Calculated properties

| Formula | Space group | Functional | Result | expt. |
|---|---|---|---|---|
| rock-salt CaS | Fm-3m | r2SCAN | calculated minimum vertical gap between the valence and conduction bands 3.64 eV | smallest direct gap = 5.3 eV |
| Cu₂BeGeTe₄ | I4̄ | HSE06+D3 | calculated minimum vertical gap between the valence and conduction bands 1.23 eV; volumetric mass density 6.12 g/cm^3; ΔE vs. competing phases -10 meV/atom | - |
| MgBe₂Cl₆ | I4̄2d | HSE06 | calculated minimum vertical gap between the valence and conduction bands 7.44 eV; volumetric mass density 1.89 g/cm^3; ΔE vs. competing phases 49 meV/atom | - |
| Na₃AgGeTe₄ | P4̄3n | HSE06 | calculated minimum vertical gap between the valence and conduction bands 1.51 eV | - |
| OsIr₂ZnGa₂Ge₂ | Pnn2 | HSE06 | calculated minimum vertical gap between the valence and conduction bands 0.41 eV | - |
| RhIrSe₃ | R3c | HSE06 | calculated minimum vertical gap between the valence and conduction bands 0.94 eV | - |
| PbLaCuSe₃ | Pnma | HSE06 | calculated minimum vertical gap between the valence and conduction bands 1.72 eV; calculated fundamental gap including spin–orbit effects 1.39 eV; volumetric mass density 7.12 g/cm^3; ΔE vs. competing phases 23 meV/atom | - |
| ordered Cd₀.₃₇₅Zn₀.₆₂₅Br₂ | C2 | HSE06 | calculated minimum vertical gap between the valence and conduction bands 4.09 eV | - |
| wurtzite InN | P63mc | HSE06 | calculated minimum vertical gap between the valence and conduction bands 0.71 eV; volumetric mass density 6.92 g/cm^3; ΔE vs. competing phases 74 meV/atom | band gap = 0.7 eV (photoluminescence), density = 6.88 g/cm³ |
| MgIn₃SnP₅ | P1 | HSE06 | calculated minimum vertical gap between the valence and conduction bands 1.69 eV | - |
| Ag2In2Te3Se | C2 | HSE06 | calculated minimum vertical gap between the valence and conduction bands 0.92 eV | - |
| Al₂Mo₃O₈ | P6₃mc | HSE06 | calculated minimum vertical gap between the valence and conduction bands 1.29 eV; calculated fundamental gap including spin–orbit effects 1.12 eV | - |